Computed values

[PET-OMat-S (machine-learned potential)] beta-ditantalum nitride, uniaxially strained by +2.4% along [0001]: average volume per atom = 13.6 Å³ per atom
[SevenNet-l3i5+D3(BJ) (machine-learned potential)] GeCO4 in F-43m: average volume per atom = 15.2 Å³ per atom
[MEAM (force field)] MnFeCo6 in P4/mmm: average volume per atom = 11.2 Å³ per atom
[DFT (PBE)] HgCo5O6 in P3m1, at 8 GPa: average volume per atom = 11.6 Å³ per atom
[DFT (PBE)] TaNbN2 in Pmmn, at 2.5 GPa: average volume per atom = 10.7 Å³ per atom
[GFN1-xTB (tight binding)] Al6PAs5 in Pm, ε_biax = -3% in the (001) plane: average volume per atom = 20.7 Å³ per atom
[optB88-vdW] AuInSe2 in P3m1: average volume per atom = 29.1 Å³ per atom
[DFT (PBE)] orthorhombic perovskite sodium tantalate in Pnma: average volume per atom = 12.1 Å³ per atom; vs experimental value: volume 11.74 Å³/atom (diffraction)
[PET-OMat-S (machine-learned potential)] La2ScAlO6 in P4/mmm, at p = 5 GPa: average volume per atom = 12.0 Å³ per atom
[GFN1-xTB (tight binding)] NbW3Se8 in Pmm2, uniaxially strained by -2% along [100]: average volume per atom = 18.2 Å³ per atom
[DFT (PBEsol)] YAl2Si2 in P-3m1, at p = 4 GPa: average volume per atom = 18.8 Å³ per atom; vs experimental value: YAl2Si2 (P-3m1) at ambient pressure: volume 20.06 Å³/atom (diffraction)
[DFT (PBE)] B11 TiAg in P4/nmm: average volume per atom = 17.6 Å³ per atom; vs experimental value: TiAg (P4/mmm): volume 17.17 Å³/atom (diffraction)